DFT results

## brannerite-type zinc metavanadate (C2/m, #12)
HSE12 results
computed band-gap energy: 4.09 eV
measured: band gap = 2.09 eV (powder, diffuse reflectance)

## C3H9ClSn (P21/m, #11)
HSE06+D3 results
computed band-gap energy: 6.05 eV

## Al4NAs3 (Pmm2, #25)
BEEF-vdW results
computed band-gap energy: 0.00 eV

## SbP5 (Cm, #8), -3% (001) biaxial strain
DFT (LDA) results
computed band-gap energy: 0.00 eV

## Fe4PdAl5 (P4/mmm, #123)
WC results
computed band-gap energy: 0.00 eV

## NaTaI6 (C2/m)
DFT (LDA) results
computed band-gap energy: 0.95 eV

## Ba3SrPd2O6 (C2, #5)
DFT (LDA) results
remark: doubtful: the gap is so narrow that the bands may be crossed or inverted
computed band-gap energy: 0.07 eV

## Sc4ZrZn5 (P4/mmm)
HSE12s results
computed band-gap energy: 0.00 eV

## C3H6N10O3 (P1), at 2 GPa
rVV10 results
computed band-gap energy: 1.06 eV

## C18H12IN3O3 (P-1)
GW (G₀W₀@r²SCAN) results
computed band-gap energy: 4.15 eV

## Hf2VW3 (P4/mmm, #123)
DFT-r2SCAN results
computed band-gap energy: 0.00 eV

## MoCo4Al5 (P4/mmm, #123), -1% (100) biaxial strain
DFT-PBEsol results
computed band-gap energy: 0.00 eV

## CaMn2O8 (P-3m1, #164)
HSE06+D3(BJ) results
computed band-gap energy: 2.84 eV

## Rb2CuNiF6 (Fm-3m)
PBEsol+SOC results
computed band-gap energy: 0.00 eV

## AuSb3O6 (P2/m, #10)
DFT-HSE06 results
computed band-gap energy: 1.19 eV

## Ge6SSe3Te2 (P3m1, #156)
DFT-PBEsol results
computed band-gap energy: 0.31 eV

## scheelite-type scandium orthovanadate (I41/a, #88)
DFT-HSE06 results
computed band-gap energy: 4.08 eV
measured: ScVO4 (I41/amd): optical gap = 3.49 eV (77 K, lowest band of the luminescence excitation spectrum)

## Ti2W3Ni (C2, #5), pressurized to 4 GPa
DFT-PBEsol results
computed band-gap energy: 0.00 eV

## NdCN2F (Cmcm, #63)
r²SCAN+SOC results
computed band-gap energy: 1.28 eV

## NaBe4As3 (R-3m, #166)
B3LYP results
computed band-gap energy: 1.81 eV

## Cs2AuRhCl6 (Fm-3m, #225)
DFT-HSE06 results
computed band-gap energy: 1.14 eV

## Ca2MgTe3 (Immm, #71)
RS-DDH results
computed band-gap energy: 2.42 eV

## Hf2NbSn (Cmcm, #63)
DFT-r2SCAN results
computed band-gap energy: 0.00 eV

## vanadium oxyphosphate (P4/nmm, #129), initialized in the P4/n phase
LDA+U results
computed band-gap energy: 1.55 eV